At the DFT-PBEsol level, ScZrGa2 in Pmmm (+2% biaxial strain in the (001) plane) shows a calculated E_g of 0.00 eV.

At the PET-OMat-S (machine-learned potential) level, NiY in Pm-3m, cubic shows a mean atomic volume of 19.3 Å³/atom. In experiments on NiY (Pnma), the volume is 20.34 Å³/atom (diffraction).

At the vdW-DF-cx level, Ba2S3 in I41md (+1.5% uniaxial strain along [001]) shows a mean atomic volume of 28.2 Å³/atom.

At the DFT-PBE level, O6Pb2SnTi in P4mm, tetragonal shows a B_0 of 85 GPa.

At the BLYP level, ordered W0.25Mo0.75 in P2/m, monoclinic (+3% biaxial strain in the (001) plane, other dimensions held) shows a DOS near E_F (about ±0.2 eV) of 0.635 states/eV per atom.

At the GW (G0W0@PBE) level, ordered Mg0.75Zn0.25O in P4/mmm, tetragonal (-2.4% uniaxial strain along [001]) shows a calculated lowest direct band-gap energy E_dir of 5.457 eV.

According to revPBE, C3HfTa2 in P-3m1, trigonal (remark: doubtful: it includes the strain energy of another functional's geometry) has an E_form of -0.78 eV/atom.

According to PW91, ordered Mg0.5Cd0.5SnO3 in R3, rhombohedral (+2% biaxial strain in the (0001) plane, other dimensions held) has a calculated lowest direct band-gap energy E_dir of 1.474 eV.

According to PET-OMat-S (machine-learned potential), D03 AlCu3 has a Hill shear modulus of 40.28 GPa, a Hill-averaged Young's modulus of 109.7 GPa, a C11 of 141.4 GPa, a C12 of 128.0 GPa, a C44 of 104.3 GPa and a Poisson's ratio (Hill) of 0.362. In the lab, AlCu3 (bcc, Im-3m) shows a Young's modulus of 81.4 GPa (polycrystal, 873 K).

At the MACE-MPA-0 (machine-learned potential) level, HgZnS2 in P3m1 (at 2 GPa) shows a mean atomic volume of 22.7 Å³/atom.

At the HSE06@PBE level, Hf2KLaO6 in Amm2, orthorhombic (started as Amm2) shows a calculated lowest direct band-gap energy E_dir of 5.880 eV.

At the DFT-PBE level, a sheet of SSeZr shows an ionization potential (IP) of 5.86 eV.